[PBE+D3(BJ)] orthorhombic W2In2PC in Amm2: unit cell dimension a = 3.027 Å, b-axis lattice constant = 3.003 Å, unit cell dimension c = 21.97 Å, ρ_calc = 10.65 g/cm^3, nearest-neighbor distance averaged over all atoms = 2.427 Å
[GGA-PBEsol] NiWO4 in P2/c, -1% biaxial strain in the (100) plane: unit cell dimension a = 4.584 Å, b-axis lattice constant = 5.569 Å, unit cell dimension c = 4.858 Å, ρ_calc = 8.209 g/cm^3, nearest-neighbor distance averaged over all atoms = 1.882 Å, minimum first-shell coordination distance d_min of O = 1.821 Å; vs experimental value: NiWO4 (P2/c): a = 4.6, b = 5.666, c = 4.912 Å (powder X-ray diffraction, on the paper's own axes)
[GGA-PBEsol] tetragonal WTeO6 in P4mm: unit cell dimension a = 5.329 Å, unit cell dimension c = 3.815 Å, ρ_calc = 6.244 g/cm^3, nearest-neighbor distance averaged over all atoms = 1.859 Å
[GGA-PBE] TiSi2O6 in C222: unit cell dimension a = 5.200 Å, b-axis lattice constant = 9.513 Å, unit cell dimension c = 5.874 Å, ρ_calc = 2.286 g/cm^3, nearest-neighbor distance averaged over all atoms = 1.658 Å, minimum first-shell coordination distance d_min of Si = 1.634 Å
[r²SCAN] BaMnSb2 in I4/mmm: unit cell dimension a = 4.477 Å, unit cell dimension c = 24.75 Å, ρ_calc = 5.835 g/cm^3, nearest-neighbor distance averaged over all atoms = 3.070 Å, minimum first-shell coordination distance d_min of Mn = 2.769 Å, longest Mn–X distance (X = first-shell neighbor) = 2.769 Å; vs experimental value: a = 4.53, c = 24.34 Å (diffraction)
[rev-vdW-DF2] orthorhombic AlB3N2As2 in Pmm2, at 6 gigapascals: unit cell dimension a = 3.160 Å, b-axis lattice constant = 5.712 Å, unit cell dimension c = 5.455 Å, ρ_calc = 4.001 g/cm^3, nearest-neighbor distance averaged over all atoms = 1.621 Å, minimum first-shell coordination distance d_min of B = 1.368 Å
[DFT-LDA] orthorhombic CoNiGe2 in Pmc21, -0.5% strain applied along the [010] axis: unit cell dimension a = 3.348 Å, b-axis lattice constant = 5.765 Å, unit cell dimension c = 5.192 Å, ρ_calc = 8.711 g/cm^3, nearest-neighbor distance averaged over all atoms = 2.289 Å, minimum first-shell coordination distance d_min of Co = 2.284 Å
[rev-vdW-DF2] trigonal ordered WS1.5Te0.5 in P3m1, +0.5% strain applied along the [1-100] axis: unit cell dimension a = 3.267 Å, unit cell dimension c = 12.81 Å, ρ_calc = 8.322 g/cm^3, nearest-neighbor distance averaged over all atoms = 2.477 Å, minimum first-shell coordination distance d_min of Te = 2.716 Å, longest Te–X distance (X = first-shell neighbor) = 2.719 Å